MgNb2O6 (P-421m), (100) surface, 9.5 Å film / GGA-PBEsol / calculated lowest direct band-gap energy E_dir: 2.969 eV; vs experiment: bulk MgNb2O6 (Pbcn): optical gap 4.2 eV (single crystal, 15 K, optical absorption edge)
zinc cadmium vanadium oxide ZnCdV2O7 (C2) / GGA-PBEsol / average distance from Cd to its 6 nearest neighbors: 2.321 angstrom / average distance from Zn to its 6 nearest neighbors: 2.104 angstrom
GdSb, (001) film, about 9 Å thick, with Lu for the outermost Gd / GGA-PBEsol / work function Φ: 4.2 eV
Ge2SiC3 (Cm), neutral interstitial H atom, 36-atom cell / r²SCAN / calculated largest energy gap near the Fermi level: 0.532 eV / calculated ε(lowest unoccupied) − ε(highest occupied): 0.000 eV
wurtzite CdTe (P63mc), (11-20) surface, 13.8 Å film / r²SCAN / VBM depth below vacuum: 5.6 eV; vs experiment: CdTe (F-43m): ionisation energy 5.9 eV (sum of gap and electron affinity)
hafnium zirconium nitride Hf5Zr2N7 (Immm) / GGA-PBE / a: 3.215 angstrom / lattice constant b: 4.551 angstrom / unit-cell parameter c: 22.58 angstrom
Hf2CN (P2/m), neutral Hf-site vacancy (site 1 of 4), 24-atom cell, from the pure elements / GGA-PBEsol / E_form: 5.8 eV
Nb2SC MAX phase (P63/mmc), neutral Nb vacancy, 32-atom cell, from the pure elements / GGA-PBEsol / E_form: 2.0 eV
YLuTa2O8 (C2), W substituting for Ta (site 1 of 2), 1 in 4 / r²SCAN / a: 6.960 angstrom / lattice constant b: 10.91 angstrom / unit-cell parameter c: 5.054 angstrom / average of the 4 shortest interatomic distances from the doping site: 1.897 angstrom / volume change per atom: -0.015 %
HfSiO4 (F-43m), (110) surface, 11.7 Å film / HSE / VBM depth below vacuum: 6.4 eV
fluorite-type PtAl2, neutral Al-site vacancy, 24-atom cell, Pt-rich / r²SCAN / E_form: 1.1 eV
calcium nickel zinc phosphide CaNiZnP2 (I-4m2), (100) facet, 5.8 Å film / GGA-PBEsol / average nearest-neighbor distance ⟨d_NN⟩: 2.411 angstrom / extent of the slab's atomic coordinates along the surface normal: 4.580 angstrom / minimum nearest-neighbour distance: 2.226 angstrom
ordered W0.5Mo0.5N (100) (Pmm2), 12.8 Å film / GGA-PBEsol / average nearest-neighbor distance ⟨d_NN⟩: 2.129 angstrom / extent of the slab's atomic coordinates along the surface normal: 11.25 angstrom / minimum nearest-neighbour distance: 2.063 angstrom
copper oxide Cu2O (Pn-3m), substitutional Co on the Cu site, 1 in 16 / GGA-PBEsol / total spin moment per cell: 2 μ_B / highest spin magnetic moment among all atomic sites: 1.676 μ_B
Ag3Ir intermetallic (Pm-3m) / GGA-PBEsol / E_f: 0.4 eV per atom
Ag2GeS3 (Cmc21), (010) surface, 3.5 Å film / HSE06@PBE / VBM depth below vacuum: 6.3 eV